Calculated properties

With MACE-MPA-0 (machine-learned potential), we obtain for Ti2FePt3 in R-3m a volume per atom of 15.8 Å3/atom.

With DFT (PBEsol), we obtain for tetragonal CaTa₂O₆ (calcium tantalum oxide) in P4₂/mnm (remark: without LO-TO splitting) a highest-frequency Γ mode without LO–TO splitting of 874 1/cm.

With DFT (PBEsol), we obtain for Sr2FeNbO6 in P4/mmm a DOS within ~0.2 eV of EF of 0.268 states/eV per atom, a degree of spin polarisation around EF of -35.70 % and a maximum site-projected spin moment of 2.993 μB.

Calculations on rhombohedral Si₂C₃ in R3m with r2SCAN+rVV10 yield a volume per atom of 9.9 Å3/atom.

With DFT-LDA, we obtain for trigonal ZrVO₄ (zirconium vanadium oxide) in P-3m1 a volume per atom of 11.9 Å3/atom.

With AM05, we obtain for cubic Ta₃MoC₄ (tantalum molybdenum carbide) in Pm-3m a Poisson's ratio νH in the Hill approximation of 0.233, an isotropic aggregate VP of 7.013 km/s, a transverse sound velocity vt of the polycrystalline aggregate of 4.136 km/s and a θD^el of 618.6 K.

Calculations on orthorhombic Na₆CSe in Pmmm with DFT (PBEsol) yield a DOS within ~0.2 eV of EF of 0.297 states/eV per atom.

Calculations on CrMn2Te3 in C2/m with r2SCAN meta-GGA (remark: doubtful: it includes the strain energy of another functional's geometry) yield a formation energy per atom of -0.39 eV atom⁻¹.

With SevenNet-l3i5 (machine-learned potential), we obtain for GaAlP2 in Cm (+2.4% uniaxial strain along [010]) a strain energy of 4.022 meV per atom and a σ_uniaxial (tensile > 0) of 2.571 GPa.

With PET-OMat-S (machine-learned potential), we obtain for AlB2-type TaB₂ an incompressibility of 292 GPa. When TaB2 (P6/mmm) is measured, the bulk modulus is 336.3 GPa (AlB2-type hexagonal, powder, equation of state from high-pressure X-ray diffraction).

With DFT (PBEsol), we obtain for rhombohedral Zn₂SnGeO₆ in R3 (under biaxial strain of +0.8% in the (0001) plane) a volume per atom of 10.5 Å3/atom.

Calculations on β-H₂NiO₂ (under biaxial strain of +0.75% in the (0001) plane) with vdW-DF-C09 yield a softest optical mode frequency at q = 0 (negative if unstable) of 330.5 1/cm.

Calculations on beta-quartz SiO₂ (+1.5% [1-100] uniaxial strain) with DFT (PBEsol) yield a volume per atom of 14.1 Å3/atom. When unstrained SiO2 (P6222) is measured, the volume is 13.23 Å³/atom (diffraction).

Calculations on rhombohedral GaAlO₃ (gallium aluminum oxide) in R3c (under biaxial strain of +1.6% in the (0001) plane) with DFT (PBE) yield a volume per atom of 9.6 Å3/atom.

With DFT (PBEsol), we obtain for tetragonal ordered Sn₀.₅Ge₀.₅N in I-42d (remark: doubtful) a DOS within ~0.2 eV of EF of 0.029 states/eV per atom.

Calculations on orthorhombic TaNbW₂Si₈ (tantalum niobium tungsten silicide) in Cmm2 (25% unlike-species pairs, Cmm2 ordering) with DFT (PBE) (remark: doubtful: it includes the strain energy of another functional's geometry) yield a formation energy per atom of -0.38 eV atom⁻¹.

With PBE+D3+U, we obtain for trigonal ordered ZnSe₀.₅Te₀.₅ in P3m1 (remark: without LO-TO splitting) a highest-frequency Γ mode without LO–TO splitting of 212 1/cm.

Calculations on Nb2Ta3Ru3 in R-3m (at 12 GPa) with PET-OMat-S (machine-learned potential) yield a volume per atom of 16.1 Å3/atom.

Calculations on orthorhombic CdZn₃S₂Te₂ in Cmm2 (+1% [001] uniaxial strain) with r2SCAN meta-GGA yield a hole eff. mass (directional harmonic avg.) of 0.288 m_0, a strain energy of 0.254 meV per atom and a σ_uniaxial (tensile > 0) of 0.394 GPa.

Calculations on trigonal ordered ZnS₀.₆₂₅Se₀.₃₇₅ in P3m1 (under biaxial strain of +1% in the (0001) plane) with DFT (PBEsol) yield a hole eff. mass (directional harmonic avg.) of 0.393 m_0, a strain energy of 1.596 meV per atom and a mean in-plane normal stress in the tension-positive convention of 1.416 GPa.

With DFT (PBEsol), we obtain for monoclinic Fe-Pt-Ni compound FePtNi₂ in P2/m (under biaxial strain of +0.75% in the (010) plane) a distance from Ni to its farthest first-shell neighbor of 2.676 Å and an out-of-plane strain ε⊥ for the (010) orientation of -0.966 %.

With vdW-DF2, we obtain for tetragonal BaNiS₂ (barium nickel sulfide) in P4/nmm (+2% [110] uniaxial strain) (remark: doubtful) a DOS within ~0.2 eV of EF of 0.645 states/eV per atom.

With DFT (PBE), we obtain for Al4P3As in Amm2 (remark: without LO-TO splitting) a highest-frequency Γ mode without LO–TO splitting of 418 1/cm.

Calculations on orthorhombic SrPbZr₂O₆ (strontium lead zirconium oxide) in Pmm2 (under biaxial strain of -1.6% in the (010) plane) with DFT (PBEsol) (remark: doubtful) yield a CBM effective mass of 1.22 m_0.